r²SCAN gives Cu$_{3}$AsS$_{4}$ (P-43m, no. 215) (-1.6% biaxial strain parallel to (001)) a volume of 17.9 Å3/atom. In the lab, unstrained Cu3AsS4 (Pmn21) shows a volume of 18.27 Å³/atom (diffraction).
SevenNet-l3i5 (machine-learned potential) predicts that V$_{2}$Os intermetallic (P-3m1, no. 164) has a volume of 13.6 Å3/atom.
LDA gives rock-salt zinc telluride (Fm-3m, no. 225) a volume of 21.8 Å3/atom. Measurements on ZnTe (F-43m) find a volume of 28.22 Å³/atom (diffraction).
r²SCAN predicts that CdBe3S3Te (R3m) has a volume of 19.0 Å3/atom.
r2SCAN+D3(BJ)+SOC predicts that stannite-type HgCu$_{2}$GeS$_{4}$ (uniaxial [100] strain of -1%) has a volume of 19.5 Å3/atom. In the lab, unstrained HgCu2GeS4 (I-42m) shows a volume of 19.84 Å³/atom (diffraction).
r2SCAN+D3(BJ) predicts that C10H8As3O6Nb (C2) has a volume of 13.5 Å3/atom.
r2SCAN+rVV10 gives GaSc$_{4}$SeS$_{2}$ (P2/m, no. 10) a volume of 19.0 Å3/atom.
r²SCAN predicts that Ba4Zr3O10 (I4/mmm) has a volume of 15.7 Å3/atom.
GFN1-xTB (tight binding) gives VPd$_{7}$ intermetallic (I4/mmm, no. 139) (+3% biaxial strain parallel to (110)) a volume of 15.3 Å3/atom.
r2SCAN+D3(BJ) gives C$_{6}$H$_{8}$O$_{4}$ (P-1, no. 2) a volume of 8.7 Å3/atom. As measured, C6H8O4 (P-1) has a volume of 9.30 Å³/atom (150 K, diffraction).
PET-OMat-S (machine-learned potential) predicts that Rh$_{2}$NiCuAl$_{4}$ intermetallic (Amm2, no. 38) has a volume of 13.1 Å3/atom.
PBEsol predicts that Zn3Cd3S5Se (P1) has a volume of 22.4 Å3/atom.
PBEsol gives Ag$_{10}$Au$_{2}$AlIn$_{3}$ intermetallic (Pmmm, no. 47) a volume of 17.4 Å3/atom.
r²SCAN gives Pb$_{2}$Pd$_{3}$O$_{5}$ (lead palladium oxide) (Cmmm, no. 65) (under 15 GPa) (remark: doubtful) a volume of 13.0 Å3/atom.
r²SCAN gives Ca$_{3}$SnF$_{2}$ (calcium tin fluoride) (Cmcm, no. 63) (under 1 GPa) a volume of 22.5 Å3/atom.
PET-OMat-S (machine-learned potential) predicts that WCoPt$_{2}$ intermetallic (P4/mmm, no. 123) (remark: not the ground state) has a volume of 14.4 Å3/atom.